Calculated properties

We ran DFT (PBE) on an ordered ZnSe0.2Te0.8(11-20) slab (R3m, #160) (thickness t = 4.2 Å) and found that its electron affinity (EA) is 2.67 eV.

When an ordered Ge0.5Si0.5O2(010) slab (Cmmm, #65) (thickness t = 12.3 Å) is calculated with HSE06@PBE, the electron affinity (EA) is 4.90 eV.

We ran DFT (PBE) on a diamond cubic Si(001) slab (Fd-3m, #227) (d_slab = 10.9 Å, hydrogen termination) and found that its electron affinity (EA) is 3.83 eV.

We ran hybrid DFT (HSE06) on a wurtzite AlN(10-10) slab (P63mc, #186) (thickness t = 10.8 Å) and found that its electron affinity (EA) is 2.65 eV. Experiment gives AlN (wurtzite, P63mc) an electron affinity of 1.9 eV (298 K).

When an ordered Mg0.5Zn0.5Se(11-20) slab (R3m, #160) (thickness t = 8.3 Å) is calculated with PBE+D3, the electron affinity (EA) is 3.74 eV.

When the (001) surface of SnS2 (Fd-3m) (7.8 Å film) is calculated with DFT (PBE), the electron affinity (EA) is 4.99 eV. Experiment gives SnS2 (2H polytype, hexagonal layered, P-3m1) an electron affinity of 4.16 eV (single crystal, (001) face, 300 K, IPES and XPS secondary electron cut-off).

We ran DFT (PBEsol) on a wurtzite ZnS(10-10) slab (thickness t = 6.7 Å) and found that its electron affinity (EA) is 3.79 eV. In the lab, ZnS (phase not stated) shows an electron affinity of 3.9 eV (300 K).

When a β-Si3N4(0001) slab (thickness t = 4.4 Å) is calculated with PBE0@PBE, the electron affinity (EA) is 3.79 eV. In experiments on Si3N4 (amorphous), the electron affinity is 2.1 eV.